crystal & space group & system & theory & remark & result & experimental value \\
\hline
ordered GaP$_{0.4}$As$_{0.4}$Sb$_{0.2}$ & R3m, No. 160 & - & PET-OMAD-S (machine-learned potential) & - & B$_{0}$ 65 GPa & - \\
ordered In$_{0.5}$Al$_{0.5}$Sb & R3m, No. 160 & uniaxially strained by -2% along [0001] & DFT-PBE & - & average volume per atom 32.8 Å³ per atom & - \\
Al$_{3}$PAs$_{2}$ & I$\bar{4}$m2, No. 119 & with the lattice vectors of Ga$_{3}$PAs$_{2}$ & r2SCAN+rVV10 & - & elastic constant C$_{33}$ 127.0 GPa; elastic constant C$_{44}$ 61.74 GPa; polycrystalline Poisson's ratio ν (Hill average) 0.269; v$_{L}$ (polycrystal) 6.680 km s⁻¹; polycrystalline transverse sound velocity 3.755 km s⁻¹; θ$_{D}$ from elastic constants 446.0 K & - \\
FeNiP & Pm & - & DFT-PBEsol & - & magnetization M 0.37 μB/atom & - \\
Ti$_{3}$VO$_{8}$ & C2/m, No. 12 & - & DFT-PBEsol & - & unit-cell edge length a 9.141 Å; cell parameter along the b axis 5.822 Å; c lattice constant 4.567 Å; crystal density 4.407 g cm⁻³; avg. NN distance r$_{NN}$ 1.919 Å; conventional-cell β 90.28 degrees & - \\
Hf$_{3}$VCN$_{3}$ & Amm2, No. 38 & ferromagnetic order & optB88-vdW & - & N(E) within ~0.4 eV of E$_{F}$ 0.360 states/eV per atom; spin polarization near the Fermi level 9.69 %; largest single-site spin moment (m$_{max}$) 0.989 μ_B & - \\
h-BN & P63/mmc & -1.5% biaxial strain in the (0001) plane & DFT (LDA) & - & calculated minimum vertical band gap 3.553 eV & BN (hexagonal (h-BN), P63/mmc): smallest direct gap 6.45 eV (film, doped, 300 K, photocurrent excitation spectroscopy) \\
rock-salt ScN & Fm-3m & - & HSEsol & - & calculated bandgap energy 0.84 eV & band gap 1.2 eV (rock salt, ARPES) \\
Mn$_{2}$CuSSe$_{2}$ & P3m1, No. 156 & - & DFT-PBEsol & - & magnetization M 1.39 μB/atom & - \\
ordered PtCoGe$_{0.5}$Si$_{1.5}$ & Pm, No. 6 & - & DFT-PBE & - & average volume per atom 13.9 Å³ per atom & - \\
hcp Mg & P63/mmc & +2.25% uniaxial strain along [11-20], other dimensions held & PBE+D2 & - & N(E) within ~0.2 eV of E$_{F}$ 0.406 states/eV per atom; σ$_{uniaxial}$ (tensile > 0) 1.180 GPa & - \\
AuCuSn$_{8}$ & C222, No. 21 & - & rSCAN & - & calculated bandgap energy 0.00 eV & - \\
SnSi2O6 & C2 & -2.4% biaxial strain in the (001) plane, other dimensions held & DFT-PBEsol & - & calculated bandgap energy 3.34 eV & - \\
Al4SeS3 & Pm & - & DFT-PBEsol & - & average volume per atom 23.5 Å³ per atom & - \\
ordered Sn$_{0.5}$GeSi$_{1.5}$N$_{4}$ & Pm, No. 6 & external pressure of 15 GPa & DFT-PBEsol & without LO-TO splitting & ω$_{max}$(Γ) 1041 1/cm & - \\
SnZnTe$_{2}$ & R$\bar{3}$m, No. 166 & - & DFT-PBE & - & unit-cell edge length a 4.294 Å; c lattice constant 21.11 Å; crystal density 6.492 g cm⁻³; avg. NN distance r$_{NN}$ 2.989 Å & - \\